[optB88-vdW] tetragonal NbRu₃Ge₂ in P4/mmm, (101) surface, 8.6 Å slab: near-Fermi-level density of states (DOS, window half-width ≈ 0.2 eV) = 0.657 states/eV per atom
[r²SCAN] triclinic Sn₄GeSi₇ in P1, gallium atom occupying a tin lattice site (site 2 of 4), 1/12 substitution: cell parameter a = 4.035 Å, unit-cell parameter b = 8.250 Å, unit cell dimension c = 9.273 Å, average bond length at the dopant site (4 nearest neighbors) = 2.557 Å, change in average atomic volume = -1.361 %
[MACE-MPA-0+D3(BJ) (machine-learned potential)] tetragonal TiPtO₄ in I4₁md: frequency of the lowest Γ-point optical mode (negative values denote imaginary frequencies) = 98.23 cm-1
[GGA-PBEsol] ScAu5 in P-62m, (10-10) surface, 4.3 Å film: vacuum work function = 4.97 eV
[r²SCAN] hexagonal Sc₂Mn₃Ge in P6₃/mmc, (10-10) surface, 8.5 Å slab (remark: doubtful: it includes the strain energy of another functional's geometry): surface energy σ = 1.66 J/m^2
[GFN1-xTB (tight binding)] anti-CdI2-type Ti₂O, phosphorus atom occupying an oxygen lattice site, 1/9 substitution: near-Fermi-level density of states (DOS, window half-width ≈ 0.4 eV) = 2.826 states/eV per atom
[LAK] monoclinic Ba₂N₆BrCl in Pm: median of the energy distribution of optical transitions = 8.314 eV
[SOGGA11] Ba3CaSr4Cd8 in R3m (remark: doubtful: it includes the strain energy of another functional's geometry): mixing energy relative to BaSrCd₂ and CaSrCd₂ in the R3m structure = 5.005 meV per atom
[r²SCAN] Pb7Se3Te4 in Cm: cell parameter a = 7.815 Å, unit-cell parameter b = 4.512 Å, unit cell dimension c = 25.90 Å
[HSE] Ga5Al3P3As5 in P3m1, neutral Ga-on-Al antisite (next to 3 As and 1 P), 48-atom cell: theoretical largest spacing between adjacent energy levels near the Fermi level = 1.709 eV, theoretical gap between the highest occupied and lowest unoccupied levels = 1.709 eV
[DFT-LDA] Pt₂Cu, slab model of the (0001) surface, ~13 Å thick, outermost Pt replaced by Ni: vacuum work function = 5.29 eV
[rev-vdW-DF2] BaScAuTe3 in P21/m, (001) surface, 9.6 Å film: EA = 4.13 eV
[GGA-PBEsol] cubic Au₂Al in Fm-3m: volume = 18.1 Å3/atom
[GGA-PBEsol] tetragonal Zr₂Ge in P4/nmm: frequency of the lowest Γ-point optical mode (negative values denote imaginary frequencies) = 107.5 cm-1
[HISS] RhPtGa4 in P4/mmm (remark: doubtful): near-Fermi-level density of states (DOS, window half-width ≈ 0.4 eV) = 0.389 states/eV per atom
[TASK] hexagonal TaNi₃ in P6₃/mmc, (0001) surface, 8.5 Å slab: near-Fermi-level density of states (DOS, window half-width ≈ 0.2 eV) = 0.614 states/eV per atom
[r²SCAN] rhombohedral InGa₃Al₄P₈ in R3m, neutral gallium-on-aluminum antisite defect (site 1 of 4), supercell size: 48 atoms: average displacement of first-nearest-neighbor atoms away from the defect site = -0.001 Å, largest atomic shift in the host crystal = 0.003 Å
[rev-vdW-DF2] Sr3ZrAl2O9 in P-3m1, Sn substituting for Al, 1 in 4 (remark: doubtful: it includes the strain energy of another functional's geometry): substitution energy E_sub = 3.20 eV
[r²SCAN] AuCu5Sn3Bi3 in P3m1, neutral Au-on-Cu antisite (site 1 of 5), 36-atom cell, from the pure elements: defect formation energy = -0.30 eV
[HSE] orthorhombic CuGeO₃ in Pmma, gallium atom occupying a copper lattice site, 1/6 substitution (remark: not the ground state; doubtful: the moment doesn't fit the electron count, so bands are partly filled on this k-mesh): theoretical largest spacing between adjacent energy levels near the Fermi level = 2.634 eV, theoretical gap between the highest occupied and lowest unoccupied levels = 0.000 eV, total spin moment ms of the cell = 4.25 μ_B, maximum atom-resolved spin moment = 0.748 μ_B; vs observed: undoped CuGeO3 (Pmma): optical gap = 3.5 eV (roughly, at an unstated temperature, from the absorption edge)
[r²SCAN] monoclinic CsCu₂Cl₂I in P2₁/m, neutral chlorine self-interstitial, supercell size: 24 atoms: theoretical largest spacing between adjacent energy levels near the Fermi level = 2.227 eV, theoretical gap between the highest occupied and lowest unoccupied levels = 0.034 eV
[HSE] TaIr in Pmma, Co substituting for Ir (site 2 of 2), 1 in 12: near-Fermi-level density of states (DOS, window half-width ≈ 0.4 eV) = 0.621 states/eV per atom
[GGA-PBEsol] trigonal HfZr₃N₂ in P-3m1, neutral nitrogen vacancy (next to 6 Zr), 36-site supercell, all Δμ = 0 relative to the elemental phases: defect formation energy = 4.07 eV
[GGA-PBEsol] monoclinic Fe₅Co₄Ge in C2/m, (100) surface, 17.2 Å slab: surface energy σ = 3.08 J/m^2